rhombohedral LaMg<sub>2</sub>Ag<sub>2</sub>In<sub>2</sub> intermetallic [R-3m]
functional: r2SCAN
remark: metallic, and in good metals electrons carry most of the heat
B/G ratio: 2.30
longitudinal wave speed c<sub>L</sub>: 3.78 km s⁻¹
shear wave velocity: 1.98 km s⁻¹
average sound velocity: 2.22 km s⁻¹
Debye temperature T<sub>D</sub>: 230 K
glass limit of κ<sub>lat</sub>: 0.53 W m⁻¹ K⁻¹

rhombohedral titanium tantalum oxide (TiTa<sub>3</sub>O<sub>6</sub>) [R-3]
functional: r²SCAN+U
B/G ratio: 2.05
longitudinal wave speed c<sub>L</sub>: 5.68 km s⁻¹
shear wave velocity: 3.09 km s⁻¹
average sound velocity: 3.44 km s⁻¹
Debye temperature T<sub>D</sub>: 436 K
glass limit of κ<sub>lat</sub>: 1.2 W m⁻¹ K⁻¹

rhombohedral lanthanum silver sulfide (LaAg<sub>3</sub>S<sub>3</sub>) [R-3]
functional: r2SCAN
B/G ratio: 2.72
longitudinal wave speed c<sub>L</sub>: 3.89 km s⁻¹
shear wave velocity: 1.93 km s⁻¹
average sound velocity: 2.17 km s⁻¹
Debye temperature T<sub>D</sub>: 227 K
glass limit of κ<sub>lat</sub>: 0.53 W m⁻¹ K⁻¹

orthorhombic Ni<sub>2</sub>IrZn intermetallic [Pmm2]
functional: r2SCAN
remark: metallic, and in good metals electrons carry most of the heat
B/G ratio: 2.88
longitudinal wave speed c<sub>L</sub>: 5.12 km s⁻¹
shear wave velocity: 2.49 km s⁻¹
average sound velocity: 2.80 km s⁻¹
Debye temperature T<sub>D</sub>: 363 K
glass limit of κ<sub>lat</sub>: 1.1 W m⁻¹ K⁻¹

ZrFe4B [P6/mmm]
functional: r2SCAN
remark: metallic, and in good metals electrons carry most of the heat
B/G ratio: 1.97
longitudinal wave speed c<sub>L</sub>: 6.26 km s⁻¹
shear wave velocity: 3.45 km s⁻¹
average sound velocity: 3.84 km s⁻¹
Debye temperature T<sub>D</sub>: 496 K
glass limit of κ<sub>lat</sub>: 1.4 W m⁻¹ K⁻¹

orthorhombic Er<sub>6</sub>Ni<sub>2</sub>Sn intermetallic [Immm]
functional: r2SCAN
remark: metallic, and in good metals electrons carry most of the heat
B/G ratio: 2.24
longitudinal wave speed c<sub>L</sub>: 3.31 km s⁻¹
shear wave velocity: 1.75 km s⁻¹
average sound velocity: 1.95 km s⁻¹
Debye temperature T<sub>D</sub>: 201 K
glass limit of κ<sub>lat</sub>: 0.45 W m⁻¹ K⁻¹

antiperovskite Fe<sub>3</sub>SnN
functional: r2SCAN
remark: metallic, and in good metals electrons carry most of the heat
B/G ratio: 1.80
longitudinal wave speed c<sub>L</sub>: 5.50 km s⁻¹
shear wave velocity: 3.11 km s⁻¹
average sound velocity: 3.46 km s⁻¹
Debye temperature T<sub>D</sub>: 450 K
glass limit of κ<sub>lat</sub>: 1.2 W m⁻¹ K⁻¹

orthorhombic MgSiO<sub>3</sub> [Pbcn]
functional: r2SCAN
B/G ratio: 1.68
longitudinal wave speed c<sub>L</sub>: 8.21 km s⁻¹
shear wave velocity: 4.73 km s⁻¹
average sound velocity: 5.26 km s⁻¹
Debye temperature T<sub>D</sub>: 709 K
glass limit of κ<sub>lat</sub>: 2.0 W m⁻¹ K⁻¹
experimental value: MgSiO3 (Pbca): mean speed of sound = 5.376 km/s (measured elastic constants); MgSiO3 (orthorhombic): longitudinal speed of sound = 8.078 km/s (single crystal, 298 K, Hill average from single-crystal elastic constants, Brillouin scattering); MgSiO3 (perovskite, Pnma): transverse speed of sound = 6.57 km/s (298 K, Brillouin scattering); MgSiO3 (phase not stated): Debye temperature = 710 K

Cu2ZnSnS4 [Pmn21]
functional: r2SCAN
B/G ratio: 2.40
longitudinal wave speed c<sub>L</sub>: 5.08 km s⁻¹
shear wave velocity: 2.63 km s⁻¹
average sound velocity: 2.94 km s⁻¹
Debye temperature T<sub>D</sub>: 324 K
glass limit of κ<sub>lat</sub>: 0.79 W m⁻¹ K⁻¹
experimental value: Cu2ZnSnS4 (I-4): Debye temperature = 302 K (single crystal, calorimetric, heat capacity below 7 K)

tetragonal Zn<sub>2</sub>Ga<sub>2</sub>Sn intermetallic [I4/mmm]
functional: r2SCAN
remark: metallic, and in good metals electrons carry most of the heat
B/G ratio: 3.52
longitudinal wave speed c<sub>L</sub>: 3.58 km s⁻¹
shear wave velocity: 1.63 km s⁻¹
average sound velocity: 1.83 km s⁻¹
Debye temperature T<sub>D</sub>: 206 K
glass limit of κ<sub>lat</sub>: 0.54 W m⁻¹ K⁻¹

rhombohedral gallium chromium vanadium oxide (GaCrV<sub>2</sub>O<sub>6</sub>) [R3]
functional: r²SCAN+U
B/G ratio: 2.93
longitudinal wave speed c<sub>L</sub>: 7.89 km s⁻¹
shear wave velocity: 3.82 km s⁻¹
average sound velocity: 4.29 km s⁻¹
Debye temperature T<sub>D</sub>: 594 K
glass limit of κ<sub>lat</sub>: 1.9 W m⁻¹ K⁻¹

rhombohedral Al<sub>8</sub>BC<sub>5</sub> [R-3m]
functional: r2SCAN
remark: metallic, and in good metals electrons carry most of the heat
B/G ratio: 1.82
longitudinal wave speed c<sub>L</sub>: 9.80 km s⁻¹
shear wave velocity: 5.52 km s⁻¹
average sound velocity: 6.14 km s⁻¹
Debye temperature T<sub>D</sub>: 803 K
glass limit of κ<sub>lat</sub>: 2.2 W m⁻¹ K⁻¹